A neutral La vacancy in LaAl2Ge2 (P-3m1) (-1.5% biaxial strain in the (0001) plane, 45-atom supercell) was studied in r2SCAN, where its D(E) averaged from about 0.4 eV below to about 0.4 eV above EF equals 0.292 states/eV per atom.
KLaSn2O6 (P4/mmm) was studied in PBE0+D3(BJ)-ATM, where its calculated band gap equals 3.46 eV.
Sn2GeSiO8 (C2) was studied in SevenNet-0 (machine-learned potential) (remark: doubtful: the cell and its end members may not have kept one structure), where its mixing enthalpy with respect to C2 Ge3SiO8 and C2 Sn3SiO8 equals -10.44 meV atom⁻¹.
BaSrTi2O6 (Fm-3m) was studied in PET-OMAD-S (machine-learned potential), where its mean atomic volume equals 12.2 Å3/atom.
Within LDA, a neutral Al-on-P antisite defect in AlBNP (R3m) (28-atom supercell, referenced to the pure elements) (remark: doubtful: it includes the strain energy of another functional's geometry) is found to have a formation energy of 3.94 eV.
Sn replacing Ga (site 4 of 4) in Ga4TeSeS2 (P3m1) (1/16 substitution) was studied in PET-OMat-S+D3(BJ) (machine-learned potential), where its energy of substitution equals 1.01 eV.
Within LDA, a sheet of SnGePCl (Pmn21) (1 ML) is found to have a calculated Eg^dir of 1.382 eV.
Within MACE-MPA-0 (machine-learned potential), Mo6CoNiB6 (C2/m) is found to have an incompressibility of 363 GPa.
A sheet of As was studied in HSE06, where its E_vac − E_CBM equals 3.53 eV.
Within PBEsol, a (10-10) slab of 2H-AlP (10.0 Å slab) is found to have a valence band maximum below the vacuum level of 5.71 eV.
Within EAM (force field), the (110) surface of FeCo2Pt3 (P4/mmm) (3.8 Å film) is found to have a surface energy σ of 2.69 J m-2.
A neutral W vacancy in tetragonal WSi2 (I4/mmm) (27-atom cell) was studied in PBEsol, where its D(E) averaged from about 0.4 eV below to about 0.4 eV above EF equals 0.166 states/eV per atom.
Within PBE, a neutral native Te interstitial in Nb5Te4 (I4/m) (supercell size: 27 atoms, chemical potential limit: Nb-rich) (remark: doubtful: it includes the strain energy of another functional's geometry) is found to have a formation energy of 7.34 eV.
InGa3AlP2As3 (Cm) was studied in GFN1-xTB (tight binding), where its incompressibility equals 65 GPa.
Within PBE+D3(BJ), a sheet of alpha-V2O5 (Pmmn) (2 layers) is found to have an average nearest-neighbor distance of 1.695 Å, a thickness between the outermost atoms of 8.744 Å and an average layer spacing d_avg of 4.503 Å.
Within PBEsol, In2ScGaAl4N8 (Cm) (remark: doubtful: it includes the strain energy of another functional's geometry) is found to have a formation energy from the elements of -0.92 eV atom⁻¹.
A sheet of MoW2S6 (Cm) (1 ML) was studied in PBE, where its harmonic average of the effective mass of holes over crystal directions equals 3.499 m_e.
Within r2SCAN, F replacing O in cubic SrTiO3 (1/24 substitution) is found to have a calculated largest energy gap near the Fermi level of 2.320 eV and a calculated energy separation between the highest filled and lowest empty states of 0.000 eV. Experiment gives undoped SrTiO3 (cubic perovskite, Pm-3m) a band gap of 3.2 eV.
A (11-20) slab of hcp Cu (7.7 Å slab) was studied in PBE, where its average nearest-neighbor distance equals 2.497 Å, its film thickness t from the outermost nuclear positions equals 6.252 Å and its minimum distance between any two atoms equals 2.497 Å.
Within SevenNet-0 (machine-learned potential), Al2O3 (Pbcn) is found to have a mean atomic volume of 8.6 Å3/atom. In the lab, Al2O3 (R-3c) shows a volume of 8.50 Å³/atom (diffraction).
A (111) slab of TaAg3 (Pm-3m) (7.2 Å slab) was studied in PBE, where its average nearest-neighbor distance equals 2.875 Å, its film thickness t from the outermost nuclear positions equals 4.723 Å and its minimum distance between any two atoms equals 2.826 Å.
Within PBE, a (010) slab of sinoite (Si2N2O) (11.1 Å slab) is found to have an E_vac − E_CBM of 3.46 eV.
Ca4SbAsSe (P3m1) was studied in PBEsol, where its density ρ equals 3.217 g cm⁻³, its average nearest-neighbor distance equals 2.920 Å, its unit-cell edge length a equals 4.823 Å, its c-axis lattice parameter equals 11.17 Å, its average distance d_avg from Sb to the 3 nearest atoms equals 3.003 Å and its average distance d_avg from As to the 3 nearest atoms equals 2.850 Å.
Within PBEsol0, Sn3Ge3N8 (R-3m) is found to have a calculated largest energy gap near the Fermi level of 2.452 eV and a calculated energy separation between the highest filled and lowest empty states of 2.452 eV.